Computed values

ordered SnGe1.5Si0.5N4 (space group Pm) (-1% biaxial strain in the (001) plane) was studied in PET-MAD-S 1.6 (machine-learned potential), where its average volume per atom equals 13.1 Å³ per atom.
LaNaO2 (space group R-3m) was studied in DFT-PBE, where its average volume per atom equals 20.4 Å³ per atom.
Within rev-vdW-DF2, HfF4 (hafnium tetrafluoride) (space group P2/c) is found to have an average volume per atom of 11.8 Å³ per atom. In experiments on HfF4 (C2/c), the volume is 11.89 Å³/atom (diffraction).
CoIrAl2 (space group P4/mmm) was studied in DFT-PBEsol, where its average volume per atom equals 12.4 Å³ per atom.